DFT results

TiTa2W4 (C2/m), (001) surface, 14.2 Å film by DFT-PBEsol => work function 4.15 eV
Ti5Pt3Ni2Ge5 (C2), substitutional P on the Ge site (P_Ge) (site 1 of 3), site fraction 1/10 by DFT-PBEsol => ΔE_sub 0.09 eV
ScHf2Zr3N6(010) (C2/m), 9.6 Å thick by r²SCAN+SOC (remark: doubtful: it includes the strain energy of another functional's geometry) => surface energy γ 3.04 J/m^2
CdBiSb (P1), neutral Bi on the Cd site (Bi_Cd) (site 2 of 2), supercell size: 36 atoms, reference: pure elements by r²SCAN-L (remark: doubtful: it includes the strain energy of another functional's geometry) => formation energy E_f 0.23 eV
NaBa3P (P63/mmc) by PET-OMat-S (machine-learned potential) => single-crystal elastic constant C44 1.35 GPa, maximum zone-centre vibrational frequency of the computational cell 255.4 cm^-1, isotropic Poisson ratio (VRH) 0.333
AgNO3 (P21212), substitutional Na on the Ag site (Na_Ag), site fraction 1/8 by r²SCAN+SOC => ΔE_sub -3.48 eV
Cs2NaScH6(110) (Fm-3m), 12.5 Å thick by DFT (r2SCAN) => VBM depth below vacuum 5.11 eV
Ti3As (I-4), substitutional Ge on the As site (Ge_As), Ge doping level: 12.5% by DFT (r2SCAN) => length of lattice vector a 10.16 Å, cell length c 5.077 Å, mean distance between the dopant and its 9 nearest neighbours 2.646 Å, change in cell volume per atom 0.210 %
RbAg3CdC6N6 (P312) by hybrid DFT (HSE06) => calculated maximum gap around the Fermi energy 3.735 eV, calculated highest occupied to lowest unoccupied eigenvalue gap 3.735 eV
HfWO4(100) (P4/nmm), 5.3 Å thick by vdW-DF-cx (remark: doubtful: the cells may differ in a second way, such as a distortion that only some of them made, so their differences needn't come from the stated change) => work function 3.28 eV
Sc4SbTe4 (C2/m), neutral Te monovacancy (V_Te) (4-fold site), 27 atoms per supercell by DFT-PBEsol => density of electronic states g(E) within roughly 0.4 eV on either side of the Fermi level 0.504 states/eV per atom
MoI3 (Pmmn), substitutional Te on the I site (Te_I) (site 2 of 4), site fraction 1/24 by N12 => total spin moment ms of the cell 0.999 Bohr magnetons
Ti2SnN (R3m) by DFT-PBEsol => density of electronic states g(E) within roughly 0.2 eV on either side of the Fermi level 0.613 states/eV per atom, average vF 3.634 10⁵ m/s, arithmetic mean of the Voigt and Reuss shear moduli 82.45 GPa, Hill Young's modulus EH 210.8 GPa, single-crystal elastic constant C11 252.6 GPa, single-crystal elastic constant C12 104.3 GPa
RuZn4Cd2 (I4/mmm) by DFT-PBEsol => B0 108 GPa
NaCrSe2(11-20) (R3m), 9.3 Å thick by DFT (LDA) (remark: doubtful: it includes the strain energy of another functional's geometry) => surface energy γ 0.84 J/m^2
Hf2MnCo3 (R-3m) by PBEsol+DMFT => largest long-lived d-shell local moment in the paramagnetic state 2.077 Bohr magnetons, largest instantaneous d-shell magnetic moment 2.734 Bohr magnetons
Ga2SSe2 (Cm), (010) surface, 11.3 Å film by DFT (r2SCAN) => surface energy γ 0.33 J/m^2
WSSe (Pnma), neutral S monovacancy (V_S), 24 atoms per supercell by DD-r²SCANH => calculated maximum gap around the Fermi energy 0.982 eV, calculated highest occupied to lowest unoccupied eigenvalue gap 0.982 eV [experiment: WSSe (P3m1): optical gap = 1.89 eV (film, 1 layer, 4 K, reflectance contrast and photoluminescence)]
Co2AlSi (P4/mmm), (110) surface, 7.6 Å film by SCAN+rVV10 => work function 5.11 eV
MoAl5 (P6322), substitutional Ir on the Al site (Ir_Al) (site 2 of 3), site fraction 1/40 by r²SCAN+SOC => ΔE_sub -0.11 eV
Ta2O5 (Pmmn), substitutional vanadium on the Ta site, V doping level: 25% by HISS+SOC => calculated maximum gap around the Fermi energy 3.833 eV, calculated highest occupied to lowest unoccupied eigenvalue gap 3.833 eV [experiment: undoped Ta2O5 (phase not stated): band gap = 4.2 eV (300 K)]
La2Pd6B (R-3m), substitutional C on the B site (C_B), site fraction 1/4 by DFT-PBEsol => density of electronic states g(E) within roughly 0.4 eV on either side of the Fermi level 0.338 states/eV per atom
GaAl3N3P (Amm2), neutral P vacancy, 64-atom cell by DFT-PBEsol (remark: doubtful: the moment doesn't fit the electron count, so bands are partly filled on this k-mesh) => total spin moment ms of the cell 0.778 Bohr magnetons, largest atomic spin magnetic moment 0.028 Bohr magnetons
TaCuAl2 (P4/mmm), neutral Al monovacancy (V_Al), 32 atoms per supercell by TASK => density of electronic states g(E) within roughly 0.4 eV on either side of the Fermi level 0.293 states/eV per atom
TaSn2PtSe8 (Pm), two-dimensional crystal, 2 monolayers by DFT (LDA) => density of electronic states g(E) within roughly 0.2 eV on either side of the Fermi level 0.238 states/eV per atom
Mn2Pd3Au6 (C2/m) by hybrid DFT (HSE06) => net magnetization 0.84 μB/atom
LiRhS2 (P-3m1) by MACE-MPA-0 (machine-learned potential) => ΔHf -0.80 eV/atom
Ga8Al2N4As5P (Pm) by vdW-DF-C09 (remark: doubtful: it includes the strain energy of another functional's geometry) => mixing energy relative to Ga4AlN2P3 and Ga4AlN2As3 in the R3m structure 3.312 meV per atom
Zr2Ni2Ag (P4/mbm) by DFT (r2SCAN) => density of electronic states g(E) within roughly 0.4 eV on either side of the Fermi level 0.710 states/eV per atom
MgCdSSe(11-20) (P3m1), 6.3 Å thick by PET-MAD-S 1.6+D3(BJ) (machine-learned potential) => surface energy γ 0.61 J/m^2
clinopyroxene MgGeO3 (C2/c), Mo substituting for Mg (site 2 of 2), 12.5% Mo by DFT (r2SCAN) (remark: doubtful: the moment doesn't fit the electron count, so bands are partly filled on this k-mesh) => calculated maximum gap around the Fermi energy 1.626 eV, calculated highest occupied to lowest unoccupied eigenvalue gap 0.000 eV [experiment: undoped MgGeO3 (Pbca): optical gap = 5.68 eV (polycrystal, 295 K, diffuse reflectance)]
CsK2Br3 (P-3m1), substitutional Cl on the Br site (Cl_Br) (next to 6 K), site fraction 1/12 by PET-OMat-S (machine-learned potential) => ΔE_sub -0.40 eV